{"formula": "WMnNiAl intermetallic", "sg": "No. 216", "case": "[001], [110] shear strain component = +4.5%", "xc": "r²SCAN", "mean nearest-neighbour (NN) spacing [angstrom]": 2.468, "smallest first-neighbour distance of nickel [angstrom]": 2.464, "longest Ni–neighbour distance in the first coordination sphere [angstrom]": 2.618}
{"formula": "Sc₄PN₃", "sg": "No. 221", "xc": "GGA-PBEsol", "enthalpy of formation [eV atom⁻¹]": -1.59}
{"formula": "BaSrTe₂ (barium strontium telluride)", "sg": "No. 160", "xc": "GGA-PBEsol", "static dielectric constant ε0": 11.6}
{"formula": "MoSi2-type AlAu₂", "case": "-0.8% uniaxial strain parallel to [110]", "xc": "EAM (force field)", "remark": "without LO-TO splitting", "top zone-centre optical mode [cm-1]": 223}
{"formula": "Sc₄PAsBiSb", "sg": "No. 10", "xc": "SOGGA", "enthalpy of formation [eV atom⁻¹]": -1.13}
{"formula": "AuSnSb2", "sg": "Cmmm", "case": "at 1 GPa", "xc": "r²SCAN", "remark": "without LO-TO splitting", "top zone-centre optical mode [cm-1]": 133}
{"formula": "Na₂O (sodium oxide)", "sg": "No. 136", "experiment": "Na2O (Fm-3m): volume 14.25 Å³/atom (diffraction)", "xc": "r2SCAN+rVV10", "cell volume per atom [Å^3/atom]": 16.2}
{"formula": "CdGeO₃", "sg": "No. 167", "experiment": "CdGeO3 (garnet): transverse speed of sound 2.95 km/s (polycrystal, sample density 6.50 g/cm3)", "xc": "GGA-PBEsol", "S-wave velocity of the polycrystalline material [km/s]": 3.546, "Debye characteristic temperature from elastic data [K]": 539.9}
{"formula": "Zn₂BeHgS₂Se₂", "sg": "No. 3", "case": "[001], [010] shear strain component = +1.5%", "xc": "evGW@r2SCAN", "calculated smallest direct gap [eV]": 2.427}
{"formula": "PbCd₂ZnSe₄ (lead cadmium zinc selenide)", "sg": "No. 6", "case": "+2.4% biaxial strain parallel to (001)", "xc": "SevenNet-0 (machine-learned potential)", "cell volume per atom [Å^3/atom]": 30.9}
{"formula": "YSc2GaN4", "sg": "Pmm2", "xc": "r²SCAN", "remark": "without LO-TO splitting", "top zone-centre optical mode [cm-1]": 639}
{"formula": "PdNiAgSn", "sg": "I-4m2", "xc": "GGA-PBEsol", "wavenumber of the lowest-lying optical phonon at the Brillouin zone centre (negative if imaginary) [cm-1]": 125.3}
{"formula": "Mg₃Zn₂O₅ (magnesium zinc oxide)", "sg": "No. 166", "case": "+1.6% biaxial strain parallel to (0001)", "xc": "PET-OMAD-S (machine-learned potential)", "cell volume per atom [Å^3/atom]": 9.7}
{"formula": "Y₃Ag₂Ga intermetallic", "sg": "No. 123", "xc": "r2SCAN+D3(BJ)", "DOS near EF (about ±0.2 eV) [states/eV per atom]": 0.547}
{"formula": "Cr₂AlB (chromium aluminum boride)", "sg": "No. 194", "case": "+1.6% uniaxial strain parallel to [112̄0]", "xc": "GGA-PBEsol", "remark": "without LO-TO splitting", "top zone-centre optical mode [cm-1]": 732}
{"formula": "AuPd₂In₃ intermetallic", "sg": "No. 123", "xc": "PET-MAD-S 1.6 (machine-learned potential)", "G_VRH [GPa]": 14.76, "polycrystalline Young's modulus (Hill) [GPa]": 42.33, "elastic modulus C11 [GPa]": 115.2, "elastic modulus C12 [GPa]": 101.2, "elastic modulus C13 [GPa]": 103.4, "elastic modulus C33 [GPa]": 115.5}
{"formula": "TiRb₂Cl₄Br₂", "sg": "No. 87", "case": "at the lattice parameters of Rb₂ZrCl₄Br₂", "xc": "HSE", "mean nearest-neighbour (NN) spacing [angstrom]": 2.643, "mean distance d_avg of the 6 nearest atoms from the Ti site [angstrom]": 2.402}
{"formula": "RbGaIn₂Cl₆ (rubidium gallium indium chloride)", "sg": "No. 146", "xc": "GGA-PBEsol", "elastic modulus C44 [GPa]": 4.50}
{"formula": "InGe₂NbO₈", "sg": "No. 119", "xc": "mBJ", "conduction-band effective mass [m₀]": 2.61}
{"formula": "W₅Ti₃ intermetallic", "sg": "No. 115", "xc": "GGA-PBEsol", "cell volume per atom [Å^3/atom]": 15.8}
{"formula": "ω-Nb", "sg": "P6/mmm", "case": "-1.5% uniaxial strain along [1-100]", "xc": "HSE", "wavenumber of the lowest-lying optical phonon at the Brillouin zone centre (negative if imaginary) [cm-1]": -165.0}
{"formula": "AgInSe₂ (silver indium selenide)", "sg": "No. 166", "xc": "r2SCAN+D4", "DOS near EF (about ±0.2 eV) [states/eV per atom]": 0.217, "mean magnitude of the group velocity on the Fermi surface [10⁵ m/s]": 3.549}
{"formula": "La₂InGa₃Al₄ intermetallic", "sg": "No. 38", "case": "+1.6% uniaxial strain parallel to [001]", "xc": "HSE12s", "DOS near EF (about ±0.2 eV) [states/eV per atom]": 0.441, "E_strained − E_unstrained [meV atom⁻¹]": 1.309, "uniaxial stress (tension positive) [GPa]": 1.126}
{"formula": "TaTiMo2Si4", "sg": "Pm", "xc": "HSE", "calculated band gap Eg [eV]": 0.00}
{"formula": "Be₃Mg₂S₂Se₃", "sg": "No. 160", "xc": "r²SCAN", "remark": "without LO-TO splitting", "top zone-centre optical mode [cm-1]": 608}
{"formula": "NaRbTe (sodium rubidium telluride)", "sg": "No. 216", "xc": "WC", "remark": "without LO-TO splitting", "top zone-centre optical mode [cm-1]": 110}
{"formula": "ZrZnCu intermetallic", "sg": "No. 187", "xc": "r²SCAN", "phonon contribution to the basal-plane electrical resistivity at 300 K [μΩ cm]": 85.26, "electron-phonon mass enhancement parameter λ": 0.840, "mean free path of electrons at 300 K [nm]": 2.501}
{"formula": "Sr₂AsCl", "sg": "No. 166", "case": "+2% biaxial strain parallel to (0001)", "xc": "r2SCAN+rVV10", "cell volume per atom [Å^3/atom]": 31.2}
{"formula": "Ta₂PtPd intermetallic", "sg": "No. 65", "case": "+0.5% biaxial strain parallel to (001)", "xc": "LAK", "cell volume per atom [Å^3/atom]": 16.9}
{"formula": "Sn₃Ge₈Pb", "sg": "No. 156", "case": "-2.25% equibiaxial strain in (112̄0), other strain components zero", "xc": "MACE-MPA-0 (machine-learned potential)", "E_strained − E_unstrained [meV atom⁻¹]": 12.42, "average in-plane stress (tensile positive) [GPa]": -3.448}
{"formula": "FeAlGe", "sg": "P4/nmm", "case": "+2.25% shear strain between [110] and [001]", "xc": "GGA-PBEsol", "DOS near EF (about ±0.2 eV) [states/eV per atom]": 0.640, "E_strained − E_unstrained [meV atom⁻¹]": 1.337, "σ_shear [GPa]": 1.372}
{"formula": "Cd2Sn2SSe3", "sg": "P3m1", "xc": "r²SCAN", "enthalpy of formation [eV atom⁻¹]": -0.47}